At the MACE-MPA-0 (machine-learned potential) level, HfTaB2 (space group P4/mmm) (on the lattice of HfTaC2) shows a shear modulus (Hill average) of 156.8 GPa, a Young's modulus (Hill average) of 410.5 GPa, an elastic constant C11 of 559.2 GPa, an elastic constant C12 of 366.9 GPa, an elastic constant C13 of 148.4 GPa and an elastic constant C33 of 779.6 GPa.
According to PBE, InBNP (space group P3m1) has a shear modulus (Hill average) of 73.68 GPa, a Young's modulus (Hill average) of 184.7 GPa, an elastic constant C11 of 234.3 GPa, an elastic constant C12 of 62.76 GPa, an elastic constant C13 of 49.36 GPa and an elastic constant C33 of 345.7 GPa.
At the PET-OMAD-S (machine-learned potential) level, In4Ga2AsSb5 (space group P3m1) shows a shear modulus (Hill average) of 21.31 GPa, a Young's modulus (Hill average) of 55.11 GPa, an elastic constant C11 of 72.50 GPa, an elastic constant C12 of 32.35 GPa, an elastic constant C13 of 25.05 GPa and an elastic constant C33 of 90.38 GPa.
According to PBE, ordered BaZr0.5Hf0.5O3 (space group P4/mmm) has a shear modulus (Hill average) of 96.67 GPa, a Young's modulus (Hill average) of 240.0 GPa, a Poisson's ratio (Hill average) of 0.241, a longitudinal speed of sound in a polycrystal of 6.309 km/s and a transverse speed of sound in a polycrystal of 3.684 km/s.
At the PET-OMat-S (machine-learned potential) level, Mg3SnS2Te2 (space group P4/mmm) shows a shear modulus (Hill average) of 27.05 GPa, a Young's modulus (Hill average) of 68.17 GPa, an elastic constant C11 of 95.35 GPa, an elastic constant C12 of 35.20 GPa, an elastic constant C13 of 25.20 GPa and an elastic constant C33 of 71.31 GPa.
At the PET-OMat-S (machine-learned potential) level, LiCo4Au2Cd (space group Pmmm) shows a shear modulus (Hill average) of 41.43 GPa and a Young's modulus (Hill average) of 110.9 GPa.
At the PBEsol level, MgBeSe2 (space group R-3m) shows a shear modulus (Hill average) of 40.70 GPa, a Young's modulus (Hill average) of 104.1 GPa, an elastic constant C11 of 129.6 GPa, an elastic constant C12 of 62.66 GPa and an elastic constant C13 of 38.77 GPa.
According to SevenNet-l3i5 (machine-learned potential), ZrNbCSi (space group R3m) has a shear modulus (Hill average) of 81.84 GPa, a Young's modulus (Hill average) of 211.4 GPa, an elastic constant C11 of 285.3 GPa, an elastic constant C12 of 102.7 GPa, an elastic constant C13 of 121.7 GPa and an elastic constant C33 of 261.6 GPa.
At the MACE-MPA-0 (machine-learned potential) level, Sc2PbSnO6 (space group R-3) shows a shear modulus (Hill average) of 54.95 GPa, a Young's modulus (Hill average) of 144.2 GPa, an elastic constant C11 of 233.9 GPa, an elastic constant C12 of 116.6 GPa, an elastic constant C13 of 65.82 GPa and an elastic constant C33 of 202.2 GPa.
According to GFN1-xTB (tight binding), rock-salt InN (space group Fm-3m) has a shear modulus (Hill average) of 71.91 GPa, a Young's modulus (Hill average) of 180.7 GPa, an elastic constant C11 of 288.1 GPa, an elastic constant C12 of 41.67 GPa, an elastic constant C44 of 49.36 GPa and a Poisson's ratio (Hill average) of 0.257.
According to PET-MAD-S 1.6 (machine-learned potential), ordered Sn0.0625Ge0.1875Si0.75 (space group Cm) has a shear modulus (Hill average) of 49.38 GPa, a Young's modulus (Hill average) of 122.8 GPa, a Poisson's ratio (Hill average) of 0.243, a Vickers hardness (empirical estimate) of 7.456 GPa, a longitudinal speed of sound in a polycrystal of 6.675 km/s and a transverse speed of sound in a polycrystal of 3.889 km/s.
At the SevenNet-l3i5 (machine-learned potential) level, Hf3W3Si2C4 (space group P3m1) shows a shear modulus (Hill average) of 74.33 GPa, a Young's modulus (Hill average) of 200.1 GPa, an elastic constant C11 of 296.8 GPa, an elastic constant C12 of 180.6 GPa, an elastic constant C13 of 179.7 GPa and an elastic constant C33 of 276.1 GPa.
According to PET-OMat-S (machine-learned potential), MoGeSi (space group I4mm) has a shear modulus (Hill average) of 140.8 GPa, a Young's modulus (Hill average) of 333.1 GPa, an elastic constant C11 of 325.4 GPa, an elastic constant C12 of 112.5 GPa, an elastic constant C13 of 81.18 GPa and an elastic constant C33 of 376.8 GPa.
According to PET-MAD-S 1.6 (machine-learned potential), ZrTiPt2Si4 (space group Pm) has a shear modulus (Hill average) of 59.66 GPa, a Young's modulus (Hill average) of 158.0 GPa, a Poisson's ratio (Hill average) of 0.324, a longitudinal speed of sound in a polycrystal of 5.102 km/s, a transverse speed of sound in a polycrystal of 2.602 km/s and an elastic Debye temperature of 351.1 K.
At the PET-OMat-S (machine-learned potential) level, ordered Mg0.5Hg0.5Te0.25Se0.75 (space group R3m) shows a shear modulus (Hill average) of 13.38 GPa, a Young's modulus (Hill average) of 36.06 GPa, an elastic constant C11 of 61.45 GPa, an elastic constant C12 of 30.64 GPa, an elastic constant C13 of 26.11 GPa and an elastic constant C33 of 67.16 GPa.
At the SevenNet-0 (machine-learned potential) level, NbCo2Al (space group P4/mmm) shows a shear modulus (Hill average) of 45.48 GPa, a Young's modulus (Hill average) of 127.8 GPa, an elastic constant C11 of 270.5 GPa, an elastic constant C12 of 184.0 GPa, an elastic constant C13 of 196.1 GPa and an elastic constant C33 of 330.8 GPa.
According to MACE-MPA-0 (machine-learned potential), CrNbN2 (space group R-3m) has a shear modulus (Hill average) of 82.28 GPa, a Young's modulus (Hill average) of 224.5 GPa, an elastic constant C11 of 384.7 GPa, an elastic constant C12 of 212.7 GPa, an elastic constant C13 of 223.0 GPa and an elastic constant C33 of 397.4 GPa.
At the PET-OMat-S (machine-learned potential) level, In3GaN4 (space group P-43m) shows a shear modulus (Hill average) of 65.73 GPa, a Young's modulus (Hill average) of 168.4 GPa, an elastic constant C11 of 181.0 GPa, an elastic constant C12 of 101.8 GPa, an elastic constant C44 of 92.28 GPa and a Poisson's ratio (Hill average) of 0.281.
At the SevenNet-l3i5 (machine-learned potential) level, Ga2CO (space group P3m1) shows a shear modulus (Hill average) of 53.50 GPa, a Young's modulus (Hill average) of 141.6 GPa, an elastic constant C11 of 240.1 GPa, an elastic constant C12 of 136.2 GPa, an elastic constant C13 of 79.48 GPa and an elastic constant C33 of 171.2 GPa.
At the PBE+D3(BJ) level, ordered Hf0.5Ti0.5S0.5Se1.5 (space group P3m1) shows a shear modulus (Hill average) of 28.06 GPa, a Young's modulus (Hill average) of 67.63 GPa, an elastic constant C11 of 115.8 GPa, an elastic constant C12 of 22.33 GPa, an elastic constant C13 of 12.31 GPa and an elastic constant C33 of 49.43 GPa.
According to PBE, LiAlTe2 (space group R-3m) has a shear modulus (Hill average) of 24.67 GPa, a Young's modulus (Hill average) of 60.42 GPa, an elastic constant C11 of 89.41 GPa, an elastic constant C12 of 23.88 GPa, an elastic constant C13 of 14.48 GPa and an elastic constant C33 of 55.59 GPa.
At the PET-OMAD-S (machine-learned potential) level, GeSi9 (space group R3m) shows a shear modulus (Hill average) of 49.44 GPa, a Young's modulus (Hill average) of 124.4 GPa, a Poisson's ratio (Hill average) of 0.258, a Vickers hardness (empirical estimate) of 7.466 GPa, a longitudinal speed of sound in a polycrystal of 7.540 km/s and a transverse speed of sound in a polycrystal of 4.306 km/s.
According to PBEsol, GaAlNP (space group P3m1) (remark: doubtful) has a shear modulus (Hill average) of 44.71 GPa, a Young's modulus (Hill average) of 118.2 GPa, an elastic constant C11 of 158.1 GPa, an elastic constant C12 of 84.87 GPa, an elastic constant C13 of 67.28 GPa and an elastic constant C33 of 251.5 GPa.
According to SevenNet-0 (machine-learned potential), TlInBi2 (space group P4/mmm) has a shear modulus (Hill average) of 3.69 GPa, a Young's modulus (Hill average) of 10.67 GPa, an elastic constant C11 of 39.00 GPa, an elastic constant C12 of 36.05 GPa, an elastic constant C13 of 29.14 GPa and an elastic constant C33 of 33.33 GPa.
In the lab, Rb2SnBr6 (Fm-3m) shows a C11 of 19 GPa (Brillouin scattering / ultrasonics), a C12 of 10.4 GPa (Brillouin scattering / ultrasonics) and a C44 of 8.4 GPa (Brillouin scattering / ultrasonics). According to PBE, vacancy-ordered double perovskite rubidium hexabromostannate has a shear modulus (Hill average) of 5.04 GPa, a Young's modulus (Hill average) of 12.89 GPa, an elastic constant C11 of 14.43 GPa, an elastic constant C12 of 7.35 GPa and an elastic constant C44 of 6.38 GPa.
According to LDA, Ge5C3 (space group P-43m) has a shear modulus (Hill average) of 113.7 GPa, a Young's modulus (Hill average) of 271.0 GPa, an elastic constant C11 of 262.0 GPa, an elastic constant C12 of 88.64 GPa and an elastic constant C44 of 136.4 GPa.
As measured, BP (F-43m) has a shear modulus of 136 GPa, a Young's modulus of 324 GPa, a C11 of 315 GPa (293 K), a C12 of 100 GPa (zincblende, 298 K, Brillouin scattering), a C44 of 190 GPa (single crystal, picosecond interferometry at room temperature) and a Poisson's ratio of 0.19. According to PET-OMat-S (machine-learned potential), zincblende boron phosphide has a shear modulus (Hill average) of 149.4 GPa, a Young's modulus (Hill average) of 337.1 GPa, an elastic constant C11 of 317.1 GPa, an elastic constant C12 of 68.16 GPa, an elastic constant C44 of 168.8 GPa and a Poisson's ratio (Hill average) of 0.128.
At the PET-MAD-S 1.6 (machine-learned potential) level, ZrTaNb2N4 (space group P-6m2) shows a shear modulus (Hill average) of 178.3 GPa, a Young's modulus (Hill average) of 429.2 GPa, an elastic constant C11 of 480.4 GPa, an elastic constant C12 of 152.1 GPa, an elastic constant C13 of 89.45 GPa and an elastic constant C33 of 550.1 GPa.
According to SevenNet-0 (machine-learned potential), RuCo2Ni2Si10 (space group I4mm) has a shear modulus (Hill average) of 16.84 GPa, a Young's modulus (Hill average) of 48.72 GPa, an elastic constant C11 of 170.9 GPa, an elastic constant C12 of 131.0 GPa, an elastic constant C13 of 148.2 GPa and an elastic constant C33 of 177.3 GPa.
According to PET-OMat-S (machine-learned potential), Mg3SSeTe (space group Imm2) has a shear modulus (Hill average) of 15.56 GPa, a Young's modulus (Hill average) of 41.73 GPa, a Poisson's ratio (Hill average) of 0.341, a longitudinal speed of sound in a polycrystal of 4.567 km/s, a transverse speed of sound in a polycrystal of 2.242 km/s and an elastic Debye temperature of 247.3 K.
At the MACE-MPA-0 (machine-learned potential) level, Ni2AuSn (space group Fm-3m) shows a shear modulus (Hill average) of 28.76 GPa, a Young's modulus (Hill average) of 81.33 GPa, an elastic constant C11 of 167.3 GPa, an elastic constant C12 of 152.3 GPa, an elastic constant C44 of 64.24 GPa and a Poisson's ratio (Hill average) of 0.414.
At the PET-OMAD-S (machine-learned potential) level, K2TiAs2 (space group Ibam) shows a shear modulus (Hill average) of 9.45 GPa, a Young's modulus (Hill average) of 24.93 GPa, a Poisson's ratio (Hill average) of 0.319, a longitudinal speed of sound in a polycrystal of 3.452 km/s, a transverse speed of sound in a polycrystal of 1.779 km/s and an elastic Debye temperature of 189.4 K.